Simulation summary

DFT-r2SCAN predicts that monoclinic Bi<sub>2</sub>Si<sub>2</sub>O<sub>7</sub> (P2<sub>1</sub>/m, no. 11) has an electronic permittivity by r2SCAN of 3.96. DFT-r2SCAN gives perovskite KMgH<sub>3</sub> an electronic permittivity by r2SCAN of 3.29. DFT-r2SCAN predicts that fergusonite LuTaO<sub>4</sub> (C2/c, no. 15) has an electronic permittivity by r2SCAN of 4.39. In the lab, LuTaO4 (M'-type fergusonite, P2/a, P2/c) shows an electronic permittivity of 4.18 (ceramic, 300 K, infrared reflectivity fit). DFT-r2SCAN gives hexagonal Cs<sub>2</sub>GeIF<sub>5</sub> (P-6, no. 174) an electronic permittivity by r2SCAN of 2.25. DFT-r2SCAN gives orthorhombic CsTlWO<sub>4</sub> (Pnma, no. 62) an electronic permittivity by r2SCAN of 3.24. DFT-r2SCAN gives gamma-CsPbI<sub>3</sub> an electronic permittivity by r2SCAN of 4.98. DFT-r2SCAN gives tetragonal Sr<sub>2</sub>RhH<sub>5</sub> (I4mm, no. 107) an electronic permittivity by r2SCAN of 6.61. DFT-r2SCAN gives monoclinic NaB<sub>2</sub>F<sub>7</sub> (C2, no. 5) an electronic permittivity by r2SCAN of 1.63. DFT-r2SCAN gives trigonal Cu<sub>3</sub>ScS<sub>3</sub> (P-31m, no. 162) an electronic permittivity by r2SCAN of 10.65. DFT-r2SCAN gives orthorhombic Cs<sub>2</sub>CuVSe<sub>4</sub> (Fddd, no. 70) an electronic permittivity by r2SCAN of 4.95. DFT-r2SCAN predicts that orthorhombic BaY<sub>2</sub>MgO<sub>5</sub> (Immm, no. 71) has an electronic permittivity by r2SCAN of 3.99. DFT-r2SCAN predicts that tetragonal CsAgH<sub>2</sub> (I-42d, no. 122) has an electronic permittivity by r2SCAN of 4.99. DFT-r2SCAN gives AgBi2SbO6 (R3) an electronic permittivity by r2SCAN of 5.64. DFT-r2SCAN gives hexagonal Sr<sub>4</sub>OBr<sub>6</sub> (P6<sub>3</sub>mc, no. 186) an electronic permittivity by r2SCAN of 3.31. DFT-r2SCAN predicts that SrAgTeF (P4/nmm) has an electronic permittivity by r2SCAN of 5.67. DFT-r2SCAN predicts that chalcopyrite CuAlSe<sub>2</sub> has an electronic permittivity by r2SCAN of 6.88. When it is measured, the electronic permittivity is 6.3 (298 K, from refractive index squared).